Computed values

Pb4Sn2Nb2O13 (space group Imm2, #44) by HSE06@PBE -> calculated smallest direct gap 3.116 eV
La2YAlO6 (space group P3m1, #156) by SCAN -> calculated smallest direct gap 3.379 eV
SiGe (space group Pmma, #51) by DFT (LDA) -> calculated smallest direct gap 0.540 eV
Mg2Cd3Sn3O8 (space group C2) by HSE06@PBE -> calculated smallest direct gap 1.804 eV
4H-ZnS, under biaxial strain of -1.6% in the (0001) plane by revPBE -> calculated smallest direct gap 2.175 eV; vs observed: unstrained ZnS (4H, P63mc): band gap = 3.85 eV
AlInN2 (space group P-6m2, #187) by B3PW91 -> calculated smallest direct gap 1.371 eV; vs observed: Al0.5In0.5N (alloy, wurtzite, P63mc): optical gap = 2.56 eV (film, sputtered on sapphire, degenerate n-type 10^20-10^21 cm-3, Burstein-Moss shifted)
villiaumite (NaF) by HSE06@PBE -> calculated smallest direct gap 8.534 eV; vs observed: band gap = 11.5 eV (approximate)
HfSiC2 (space group P6_3mc, #186), under biaxial strain of +0.8% in the (0001) plane by DFT (PBE) -> calculated smallest direct gap 1.106 eV
Na2SnMoO6 (space group R-3, #148) by DFT (PBE) -> calculated smallest direct gap 2.482 eV
berndtite (SnS2) (space group P-3m1, #164) by GW (G₀W₀@PBE) -> calculated smallest direct gap 2.618 eV; vs observed: smallest direct gap = 2.88 eV (CdI2 type (C6), direct transition, optical absorption)
CdZnTe2 (space group Pmn21), +1% biaxial strain in the (001) plane by DFT (PBE) -> calculated smallest direct gap 0.706 eV
h-BN, under biaxial strain of +1% in the (0001) plane by GW (G₀W₀@PBE) -> calculated smallest direct gap 4.821 eV; vs observed: BN (hexagonal (layered), P63/mmc): smallest direct gap = 6.42 eV (film, 300 K, photocurrent excitation spectroscopy)